Computed values

With DFT (r2SCAN), we obtain for Sr6In2O in Fm-3m (-0.5% uniaxial strain along [111]) a volume of 33.7 A^3/atom. With DFT (PBEsol), we obtain for CoNi3Ge2 in P4mm (+2.4% biaxial strain in the (001) plane) a volume of 12.1 A^3/atom. With DFT (r2SCAN), we obtain for LaVO3 in Imma a volume of 12.1 A^3/atom. In the lab, LaVO3 (Pnma) shows a volume of 12.08 Å³/atom (diffraction). With DFT (r2SCAN), we obtain for GaPtLaN in P4/nmm (under uniaxial strain of -1.2% in the [100] direction) a volume of 17.6 A^3/atom. With DFT (PBEsol), we obtain for stannite ZnCu2SiTe4 (biaxial ε_∥ = +3%, (110) plane) a volume of 27.0 A^3/atom. Calculations on GaAlSc6O2 in Fmmm (under uniaxial strain of -1.5% in the [010] direction) with hybrid DFT (HSE06) yield a volume of 16.9 A^3/atom. Calculations on Pb3MgSe2Te2 in R3m (biaxial ε_∥ = -2%, (10-10) plane) with GFN1-xTB (tight binding) yield a volume of 25.8 A^3/atom. With DFT (PBEsol), we obtain for Sn2AuCu5 in Amm2 (biaxial ε_∥ = -0.75%, (001) plane) a volume of 14.7 A^3/atom. Calculations on C4H6N4O3S2 in P-1 (P = 3 GPa) with r²SCAN+D3(BJ) yield a volume of 9.2 A^3/atom. When C4H6N4O3S2 (P-1) at ambient pressure is measured, the volume is 10.81 Å³/atom (100 K, diffraction). Calculations on In2Ga5PBi6 in R3m with PET-OMAD-S (machine-learned potential) yield a volume of 31.6 A^3/atom. Calculations on CuGe2P3 in Imm2 with DFT (LDA) yield a volume of 18.5 A^3/atom. Calculations on V2Zr2B3 in C2/m with PET-OMAD-S (machine-learned potential) yield a volume of 13.4 A^3/atom.